Calculated properties

formula & space group & case & method & remark & result & experimental value \\
\hline
Zr$_3$Ge$_3$N$_8$ & #44 & uniaxially strained by +1% along [001] & DFT-PBEsol & - & electron effective mass 0.26 m_e & - \\
rhombohedral potassium niobate & - & pressure: 2 GPa & DFT-PBEsol & without LO-TO splitting & highest zone-center phonon 565 cm-1 & KNbO3 (R3m) at ambient pressure: highest zone-centre phonon = 600 cm⁻¹ (A1(TO) frequency) \\
Sr2ZrSnO6 & Pmm2 & - & DFT-PBE & doubtful & hole mass (harmonic mean over directions) 1.405 m_e & - \\
IrNiSi$_4$ & #12 & - & DFT-PBE & - & mean distance from the Ir site to its 8 nearest neighbours 2.465 Å & - \\
Au3Ag5 & Pm & +2% uniaxial strain along [100], other dimensions held & DFT-PBEsol & - & density of states within about 0.2 eV of the Fermi level 0.287 states/eV per atom; energy relative to the unstrained cell 3.514 meV/atom; uniaxial stress, positive in tension 3.275 GPa & - \\
GeMoN$_2$F$_4$ & #38 & - & PBE+D3(BJ) & - & lattice constant a 5.841 Å; density 3.774 g/cm³; mean distance to the nearest neighbour 1.771 Å & - \\
cubic perovskite SrNbO$_3$ & - & uniaxially strained by -1% along [110] & DFT-PBE & - & volume 13.4 Å³/atom & unstrained SrNbO3 (Pnma): volume = 13.07 Å³/atom (diffraction) \\
AgNi$_3$InBi & #187 & - & PET-OMat-S (machine-learned potential) & - & volume 16.4 Å³/atom & - \\
w-boron nitride & #186 & +2% [1-100] uniaxial strain, lateral dimensions fixed & GW (G0W0@PBE) & - & calculated band gap 6.70 eV & unstrained BN (hexagonal, P63/mmc): band gap = 5.97 eV (single crystal) \\
indium antimonide-I & - & uniaxially strained by +1.6% along [111] & DFT-r2SCAN & doubtful: the gap is so narrow that the bands may be crossed or inverted & calculated smallest direct gap 0.019 eV & unstrained InSb (F-43m): band gap = 0.16 eV \\
Co$_3$PtNi$_4$Si$_4$ & #6 & - & SevenNet-0 (machine-learned potential) & - & bulk modulus 190 GPa & - \\
yttrium monochloride & - & two-dimensional crystal & DFT-PBEsol & - & lattice constant a 3.660 Å; mean distance to the nearest neighbour 2.743 Å; height between the outermost atoms 6.321 Å & - \\
α-germanium selenide & #62 & - & DFT-HSE06 & - & calculated band gap 1.12 eV & band gap = 1.13 eV (single crystal, room-temperature absorption) \\
ZrPd4AuZn2 & R-3m & - & SevenNet-l3i5 (machine-learned potential) & - & formation energy -0.53 eV/atom & - \\
chromium trioxide & #40 & uniaxially strained by -1.5% along [001] & DFT (LDA) & - & volume 13.1 Å³/atom & unstrained CrO3 (Ama2): volume = 14.71 Å³/atom (diffraction) \\
HfZrGe$_2$O$_8$ & #21 & - & DFT-PBEsol & - & density 6.074 g/cm³; mean distance to the nearest neighbour 1.930 Å; lattice constant a 5.397 Å; lattice constant b 10.19 Å; lattice constant c 5.397 Å; mean distance from the Ge site to its 6 nearest neighbours 1.928 Å & - \\
Rb$_3$Au$_3$Sb$_2$ & #166 & -2.25% [0001] uniaxial strain, lateral dimensions fixed & DFT-PBE & - & hole mass (harmonic mean over directions) 0.464 m_e; energy relative to the unstrained cell 2.300 meV/atom; uniaxial stress, positive in tension -0.942 GPa & - \\
zirconium nitride bromide & - & two-dimensional crystal & DFT (LDA) & - & electron affinity 5.00 eV & - \\
Ti$_2$VCN$_2$ & #5 & chemically ordered, Imm2 & GFN1-xTB (tight binding) & - & volume 8.7 Å³/atom & - \\
berlinite (aluminum phosphate) & #152 & +1.6% biaxial strain in (0001), no Poisson relaxation & PBE0@PBE & - & calculated smallest direct gap 8.396 eV & - \\
ZnMn$_3$O$_7$ & #148 & +1% (0001) biaxial strain & DFT-PBEsol & - & strain normal to the (0001) plane -0.988 % & - \\
germanium dioxide & #56 & +3% (001) biaxial strain & DFT-r2SCAN & - & electron effective mass 0.38 m_e & - \\
Cu2GaAlO4 & P-3m1 & - & DFT-PBEsol & - & bulk modulus 174 GPa & - \\
InGaPSb & #156 & pressure: 1.5 GPa & DFT-PBEsol & - & volume 26.3 Å³/atom & - \\